Computed values

We ran SevenNet-0 (machine-learned potential) on Ni₂Co₇ (space group #71) ((100) in-plane biaxial strain of +1%) and found that its energy relative to the unstrained structure is 1.857 meV atom⁻¹ and its half-trace of the in-plane stress tensor (compression negative) is 2.798 GPa. When Sr3CuMoO6 (space group C2/c) is calculated with PBEsol, the density is 5.557 g/cm³, the average distance from each atom to its closest neighbor is 2.087 Å, the cell length a is 9.609 Å, the lattice parameter b is 9.847 Å, the cell parameter along the c axis is 6.552 Å and the lattice angle β of the conventional cell is 92.11 degrees. When VCo3 (space group Pm-3m) (+0.8% biaxial strain in the (001) plane) is calculated with PET-OMat-S (machine-learned potential), the average volume per atom is 11.0 Å3/atom. In experiments on unstrained VCo3 (P6/mmm), the volume is 11.21 Å³/atom (diffraction). We ran LDA on BaSc₂FeO₆ (space group #148) (remark: doubtful: it includes the strain energy of another functional's geometry) and found that its ΔE_f is -2.98 eV atom⁻¹. When Pt₄Cu₃Al (space group #139) is calculated with r2SCAN, the C33 is 224.3 GPa, the C44 is 103.0 GPa, the VRH Poisson's ratio is 0.362, the longitudinal wave velocity of the polycrystalline aggregate is 4.450 km/s, the aggregate shear-wave velocity V_S is 2.070 km/s and the Debye temperature from elastic constants is 290.6 K. When BaSrAu₂Sn (space group #8) is calculated with PET-MAD-S 1.6 (machine-learned potential), the aggregate shear-wave velocity V_S is 1.407 km/s and the Debye temperature from elastic constants is 153.2 K. We ran PET-MAD-S 1.6 (machine-learned potential) on ZnSnF₆ (space group #148) and found that its average volume per atom is 13.2 Å3/atom. Measurements on it find a volume of 13.55 Å³/atom (diffraction). When MnC₁₈N₅H₁₆O₄ (space group #2) (uniaxial strain ∥ [001]: +4.5%, transverse dimensions constant) is calculated with r2SCAN, the total magnetic moment per atom is 0.09 μB per atom. We ran PBEsol on ZnGaSnBi3 (space group Imm2) (+4.5% shear strain between [001] and [100]) and found that its density of states within about 0.2 eV of the Fermi energy is 0.151 states/eV per atom, its energy relative to the unstrained structure is 4.723 meV atom⁻¹ and its shear stress is 1.003 GPa. When GeF₄ (space group #15) is calculated with HSE06+D3, the effective mass of electrons is 0.73 m0. We ran r²SCAN+rVV10 on FePdB₂ (space group #74) (at the lattice parameters of FeNiB₂) and found that its total magnetic moment per atom is 0.23 μB per atom. When Sc₄CoCu₃ (space group #123) ((001) in-plane biaxial strain of -2.4%) is calculated with PBEsol (remark: doubtful), the maximum site-projected spin moment is 0.424 μ_B and the energy relative to the unstrained structure is 6.945 meV atom⁻¹. When β-AgAlO₂ ((001) in-plane biaxial strain of +1%) is calculated with rMGGAC, the theoretical energy gap is 1.35 eV. Measurements on unstrained AgAlO2 (Pna21) find a band gap of 2.95 eV (powder). When CdCuZn₂O₄ (space group #10) (at 4 GPa) is calculated with r2SCAN, the maximum distance from O to its first-shell neighbors is 2.355 Å and the volumetric change is -2.354 %. We ran BLYP+SOC on Co₂PdNi₃ (space group #10) and found that its theoretical energy gap is 0.00 eV. We ran r2SCAN on Ca2TiBiO6 (space group R3) and found that its density is 5.437 g/cm³, its average distance from each atom to its closest neighbor is 2.067 Å, its cell length a is 5.656 Å, its cell parameter along the c axis is 14.32 Å and its mean Ti-site bond distance (CN = 6) is 1.989 Å.